1. tetragonal CsAuI3 perovskite(112) slab [#139], outermost layer I, subsurface I and Cs2Au2I2, from the bulk band edges: r2SCAN+rVV10 VBM depth below vacuum 6.0 eV
2. indium aluminum phosphide (InAl2P3) [#9], substitutional carbon impurity at the phosphorus site, 4a site at (0.11, 0.42, 0.37): r2SCAN with HSE06 band edges ε(0/1−) − Ev 0.07 eV, Ec − ε(0/1−) 2.25 eV
3. rubidium ytterbium antimonide (RbYbSb) [#129], neutral ytterbium-site vacancy, Yb-rich limit: r2SCAN+rVV10 (remark: may be in an excited spin state) formation energy before relaxation 1.90 eV
4. SiSe2 [P21/c], (100) surface, ending in 2 Se over Si, from the bulk band edges: HSE06 hybrid DFT VBM depth below vacuum 6.4 eV
5. Cd2Sn2SbP3 [#5], substitutional oxygen impurity at the phosphorus site, site multiplicity 2, Wyckoff letter b, coordinates 0, 0.77, 0.5: r2SCAN+rVV10 with HSE06 band edges (remark: further charges may be stable) ε(1+/1−) − Ev 0.45 eV, Ec − ε(1+/1−) 0.35 eV
6. aluminum arsenide (AlAs), N_i diffusion, zinc-blende, neutral charge state, unpaired electrons: 1: RPA+ on r2SCAN's orbitals (remark: The program warned of lost_moment) activation energy for 3D migration 1.71 eV
7. Zr0.267Ti0.733S3 [#11], chemically disordered alloy: HSE06 hybrid DFT calculated electronic band gap 1.3 eV
8. sodium tin arsenide (NaSn2As2) [#166]: r2SCAN+rVV10 volume 25 Å3/atom; vs experiment: volume = 25.55 Å³/atom (diffraction)